Computed values

| Formula | Symmetry | Case | Method | Remark | Result | lab value |
|---|---|---|---|---|---|---|
| SnSi3O8 | #156 | - | r2SCAN+rVV10 | - | V/N 19.3 Å^3/atom | - |
| BaHgGeSe4 | #40 | - | HSE06@PBE | - | computed direct band gap 2.220 eV | band gap = 2.49 eV (powder) |
| GaAlAsSb | Pmm2 | - | PBEsol | - | lattice constant a 4.183 Å; b 4.183 Å; lattice constant c 5.897 Å; density 4.722 g/cm3; mean NN distance 2.526 Å; minimum distance from Sb to its nearest neighbors 2.614 Å | - |
| VSe2 | - | atomically thin sheet | PBEsol | - | lowest optical phonon frequency at Γ (imaginary shown as negative) 122.2 cm⁻¹ | - |
| MnFeNi6 | #123 | - | revTPSS | doubtful: it includes the strain energy of another functional's geometry | formation energy -0.12 eV/atom | - |
| GaAlSb2 | P-4m2 | +2% uniaxial strain along [110] | PBE | without LO-TO splitting | top zone-centre optical mode 311 cm⁻¹ | - |
| MgHgZn2Te4 | #115 | -2.25% uniaxial strain along [100], other dimensions held | PET-OMat-S (machine-learned potential) | - | strain energy E_s 3.349 meV/atom; applied uniaxial stress (σ > 0 for tension) -1.504 GPa | - |
| Li4BaN2 | #141 | +0.5% biaxial strain in the (110) plane | PBEsol | - | V/N 14.8 Å^3/atom | - |
| rock-salt BaS | #225 | at 1.5 GPa | r2SCAN | - | V/N 32.1 Å^3/atom | BaS (Fm-3m) at ambient pressure: volume = 32.58 Å³/atom (diffraction) |
| L10 PtPd | - | - | vdW-DF-C09 | - | lowest optical phonon frequency at Γ (imaginary shown as negative) 142.9 cm⁻¹ | - |
| Mn2CoPt | #123 | on the lattice of Mn2CoNi | WC | - | net spin moment 2.17 μ_B/atom | - |
| Zn2SeTe | #160 | - | r2SCAN | - | computed energy gap 1.04 eV | ZnSe0.5Te0.5 (alloy, F-43m): band gap = 2.3 eV |
| Li3TaO4 | #31 | - | PBEsol | - | electron effective mass 0.67 m_0 | - |
| Rb2KAlF6 | Fm-3m | - | WC | - | computed energy gap 6.66 eV | - |
| BaSb2O6 | P-31m | +2.4% biaxial strain in the (0001) plane, other dimensions held | PW91 | - | lowest optical phonon frequency at Γ (imaginary shown as negative) 79.47 cm⁻¹ | - |
| ZrHfSiO6 | #3 | at 1 GPa | PBEsol | - | lattice constant a 5.687 Å; b 6.374 Å; lattice constant c 5.707 Å; density 3.544 g/cm3; mean NN distance 1.764 Å; minimum distance from O to its nearest neighbors 1.625 Å | - |
| AuInAsCl | #160 | - | PBEsol | - | V/N 27.9 Å^3/atom | - |
| AlN | #225 | +2% biaxial strain in the (111) plane, other dimensions held | HSE06@PBE | - | computed energy gap 5.37 eV | unstrained AlN (wurtzite, P63mc): band gap = 5.9 eV (300 K) |
| Pb3Zr2SnO9 | P4/mmm | at 3 GPa | revTPSS | - | computed direct band gap 2.462 eV | - |
| InGaS2 | #186 | +3% biaxial strain in the (0001) plane | PBE+D3(BJ) | - | computed direct band gap 0.426 eV | - |
| Li5HfNAs2 | #123 | - | PBEsol | - | formation energy -0.78 eV/atom | - |
| Sn2SeTe | #123 | +2.25% biaxial strain in the (100) plane, other dimensions held | r2SCAN | - | strain energy E_s 9.832 meV/atom; average of the two in-plane principal stresses (tension taken as positive) 2.212 GPa | - |
| tetragonal WSi2 | I4/mmm | - | SevenNet-l3i5 (machine-learned potential) | - | lowest optical phonon frequency at Γ (imaginary shown as negative) 231.4 cm⁻¹ | - |
| Ru2CuNi | #47 | +1.5% biaxial strain in the (001) plane | LDA (VWN) | - | D(E) averaged from about 0.2 eV below to about 0.2 eV above E_F 1.144 states/eV per atom; avg. Fermi velocity v_F 3.387 10⁵ m/s | - |